Task: estimate the HSE06 result for Al7As3Sb4 (R3m).
Answer: computed direct gap E_g,dir 1.154 eV

Task: estimate the r2SCAN+rVV10 result for trigonal HgMgSe2 (P3m1) (at the lattice parameters of MgHgS2).
Answer: computed direct gap E_g,dir 0.720 eV

Task: estimate the HSE06 result for tetragonal Ag5BrI4 (I4/mmm) (+1% (110) biaxial strain).
Answer: computed direct gap E_g,dir 3.234 eV

Q: What does TASK give for double perovskite LuBa2SbO6?
A: The computed direct gap E_g,dir is 5.359 eV.

Task: estimate the SOGGA result for monoclinic CsHF (C2/m) (at 1.5 GPa).
Answer: computed direct gap E_g,dir 5.535 eV

Task: estimate the HSE06 result for tetragonal SiS2 (I-42d) (-1.6% biaxial strain in the (001) plane).
Answer: computed direct gap E_g,dir 4.260 eV

Q: What does DD-r2SCANH+SOC give for BiTlF6 (R-3)?
A: The computed direct gap E_g,dir is 6.111 eV.

Q: What does DD-RSH-CAM give for monoclinic HgCd2MgS4 (Pm) (uniaxially strained by -1.2% along [001])?
A: The computed direct gap E_g,dir is 2.697 eV.

Q: What does WC give for CaZn2P2 (P-3m1) (+3% biaxial strain in the (0001) plane, other dimensions held)?
A: The computed direct gap E_g,dir is 0.621 eV.

Task: estimate the HSE06 result for orthorhombic TaSr2RbO5 (Immm).
Answer: computed direct gap E_g,dir 5.046 eV, Voigt–Reuss–Hill shear modulus 54.94 GPa, modulus of elasticity (Hill average) 140.1 GPa, Poisson's ratio ν_H in the Hill approximation 0.275, longitudinal acoustic velocity (polycrystalline average) 5.435 km/s and transverse acoustic velocity v_T in polycrystalline form 3.028 km/s

Task: estimate the r2SCANh result for BeHg3S4 (I-42m).
Answer: computed direct gap E_g,dir 1.369 eV

Q: What does HSE06 give for trigonal TiAgNaF6 (P312)?
A: The computed direct gap E_g,dir is 4.747 eV, the Voigt–Reuss–Hill shear modulus is 8.47 GPa, the modulus of elasticity (Hill average) is 22.92 GPa, the elastic stiffness constant C11 is 49.50 GPa, the elastic stiffness constant C12 is 30.58 GPa and the elastic stiffness constant C13 is 13.12 GPa.

Q: What does r2SCAN give for tetragonal Li2NaKTe2 (P4mm)?
A: The computed direct gap E_g,dir is 2.703 eV.

Task: estimate the sX-LDA result for monoclinic CaP3 (calcium triphosphide) (C2/m).
Answer: computed direct gap E_g,dir 0.958 eV

Q: What does r2SCAN give for orthorhombic Al5InPAs5 (Pmm2) (at 2 GPa)?
A: The computed direct gap E_g,dir is 1.678 eV.

Q: What does HISS+SOC give for monoclinic Ga2InTe2Se (Cm) (+1.5% (001) biaxial strain)?
A: The computed direct gap E_g,dir is 1.912 eV.

Task: estimate the DD-r2SCANH result for monoclinic SnZnKRb (P2_1/m) (+3.6% (001) biaxial strain, out-of-plane dimension fixed) (remark: doubtful: the k-points may have missed a band edge, or a crossing of bands).
Answer: computed direct gap E_g,dir 1.226 eV

Task: estimate the HSE06 result for orthorhombic PbHfO3 (lead hafnate) (Ima2).
Answer: computed direct gap E_g,dir 3.681 eV
When PbHfO3 (perovskite, Pbam) is measured, the band gap is 3.4 eV (optical measurement).

Task: estimate the PBEsol result for rhombohedral AgBa2O2I (R-3m).
Answer: computed direct gap E_g,dir 2.566 eV

Q: What does PBEsol give for Li2LaYSe4 (P2/m)?
A: The computed direct gap E_g,dir is 1.450 eV.

Task: estimate the LDA result for Sc3GaN4 (Pmmn) (on the lattice of Sc3InN4).
Answer: computed direct gap E_g,dir 0.403 eV

Task: estimate the HSE06 result for tetragonal GaPt2Zr2As (I-42d) (at the lattice parameters of Zr2Pt2GaSb).
Answer: computed direct gap E_g,dir 1.394 eV

Q: What does HSE06 give for stannite-type CZTSe (uniaxially strained by -2.4% along [110])?
A: The computed direct gap E_g,dir is 0.676 eV, the energy relative to the unstrained structure is 3.555 meV per atom and the uniaxial stress (tension positive) is -1.982 GPa.
Measurements on unstrained Cu2ZnSnSe4 (I-4) find a band gap of 1.0 eV (direct).

Task: estimate the LC-ωPBE result for orthorhombic Ga2BP3 (Cmc2_1) (uniaxially strained by +1.5% along [010]).
Answer: computed direct gap E_g,dir 6.698 eV